DFT results

[PBEsol, from the optical spectrum] ThIrP (P-6m2, #187), wavelength: 633, thickness: 10: conduction-electron plasma energy = 3.43 eV
[r2SCAN, from the optical spectrum] MgAuGe (F-43m): conduction-electron plasma energy = 6.53 eV
[r2SCAN, from the optical spectrum] BaNi2P2 (I4/mmm, #139): conduction-electron plasma energy = 4.96 eV
[r2SCAN, from the optical spectrum] cubic perovskite SrVO3: conduction-electron plasma energy = 3.26 eV; vs measured: SrVO3 (Pm-3m): plasma energy = 2.42 eV (film, Drude fit to infrared ellipsometry)
[r2SCAN, from the optical spectrum] Na21Ba5B24 (P4/mmm, #123), wavelength: 800, thickness: 10: conduction-electron plasma energy = 3.65 eV
[r2SCAN, from the optical spectrum] Ca3PbSn2 (P4/mmm, #123): conduction-electron plasma energy = 5.99 eV
[PBEsol, from the optical spectrum] BaMgTl3 (I-4m2), wavelength: 250, thickness: 10: conduction-electron plasma energy = 3.90 eV
[r2SCAN, from the optical spectrum] Tl3NbMo2S6 (P-62m): conduction-electron plasma energy = 4.58 eV
[r2SCAN, from the optical spectrum] Li15Cu8Sn6 (R-3m, #166): conduction-electron plasma energy = 5.16 eV
[PBEsol, from the optical spectrum] Nb2In7C (R-3m, #166), wavelength: 633, thickness: 10: conduction-electron plasma energy = 5.33 eV
[PBE, from the optical spectrum] Ca3Cd2 (P4/mbm, #127), wavelength: 633, thickness: 10: conduction-electron plasma energy = 4.02 eV
[r2SCAN+rVV10, from the optical spectrum] Ba2SrHg2 (P4/mbm): conduction-electron plasma energy = 2.66 eV